AlCuRu (P4/nmm, No. 129) | DFT-HSE06 | near-Fermi-level density of states (DOS, window half-width ≈ 0.2 eV) 0.418 states/eV per atom
zirconium trisulfide (ZrS3) (P2_1/m, No. 11), -1.5% [010] uniaxial strain | r2SCAN+D3(BJ) | lattice constant a 5.150 angstrom | b lattice parameter 3.579 angstrom | c-axis lattice parameter 9.033 angstrom | mass per unit volume 3.767 g/cc | average nearest-neighbor distance ⟨dNN⟩ 2.332 angstrom | shortest Zr–X distance (X in the first shell) 2.596 angstrom; vs measured: ZrS3 (P21/m): a = 5.12, b = 3.62, c = 8.98 Å (powder X-ray diffraction, on the paper's own axes); unstrained ZrS3 (monoclinic, P21/m): density = 3.66 g/cm³ (298 K)
NaPN2 (I-42d, No. 122), at the lattice parameters of CuPN2 | DFT-PBEsol | computed lowest direct band-gap energy E_dir 4.397 eV
gamma-tellurium dioxide | DFT-HSE06 | computed lowest direct band-gap energy E_dir 4.470 eV; vs measured: TeO2 (alpha-TeO2 (paratellurite), P41212): smallest direct gap = 3.79 eV (powder, diffuse reflectance spectroscopy)
Mg2Zn2Se3Te (C2) | DFT-PBEsol | hole conductivity effective mass (directional harmonic mean) 0.333 m₀ | Hill shear modulus 19.00 GPa | Young's modulus (Voigt–Reuss–Hill average) 50.76 GPa | Poisson's ratio from the Hill-averaged bulk and shear moduli 0.336 | longitudinal wave velocity of the polycrystalline aggregate 4.184 km/s
NiMn3Lu2Ge4 (C222, No. 21) | v2-sregTM | magnetic moment 0.52 μB/atom
PbZnCu2Se4 (I-42m, No. 121) | DFT-r2SCAN (remark: without LO-TO splitting) | maximum zone-center phonon frequency (no LO-TO splitting) 219 cm-1
ZrTl2Cl4IBr (Cm, No. 8), (001) biaxial strain, ε = +1.5% | DFT-r2SCAN | computed lowest direct band-gap energy E_dir 3.008 eV